Computed values

We ran hybrid DFT (HSE06) on LaScZn4 (space group #191) and found that its calculated band gap is 0.0 eV.
When CaSe3 (space group #41) (on the lattice of CaS3) is calculated with hybrid DFT (HSE06), the calculated band gap is 0.7 eV.
When WAs2 (space group C2/m) (+3% uniaxial strain along [010], other dimensions held) is calculated with DFT-LDA, the calculated band gap is 0.0 eV.
When Lu2IClBr4 (space group #1) (on the lattice of In2IClBr4) is calculated with r2SCANh+SOC, the calculated band gap is 4.3 eV.
We ran HSE06+D3(BJ) on InGaS2 (space group #160) (+0.5% uniaxial strain along [0001]) and found that its calculated band gap is 2.0 eV.
We ran hybrid DFT (HSE06) on inverse perovskite Ca3SnO (+1.5% biaxial strain in the (111) plane) and found that its calculated band gap is 0.4 eV.
We ran DFT (r2SCAN) on Mg2CdZnSe3S (space group Amm2) and found that its calculated band gap is 2.4 eV.
When InSnF5 (space group #71) (+1.5% biaxial strain in the (001) plane, other dimensions held) is calculated with BEEF-vdW, the calculated band gap is 2.2 eV.
We ran DFT (r2SCAN) on NaLi3B2F10 (space group C2/m) (+0.5% biaxial strain in the (001) plane) and found that its calculated band gap is 8.3 eV.
Experimentally, LaNbO4 (C2/c) has an optical gap of 4.35 eV (from a fit that allows for excitons, at an unstated temperature, by diffuse reflectance, on a powder). When scheelite LaNbO4 is calculated with DD-RSH-CAM, the calculated band gap is 7.3 eV.
When TiSiO4 (space group #82) (+2% biaxial strain in the (001) plane, other dimensions held) is calculated with hybrid DFT (HSE06), the calculated band gap is 5.6 eV.
We ran RS-DDH on BaSr2Pb3S6 (space group #12) and found that its calculated band gap is 2.6 eV.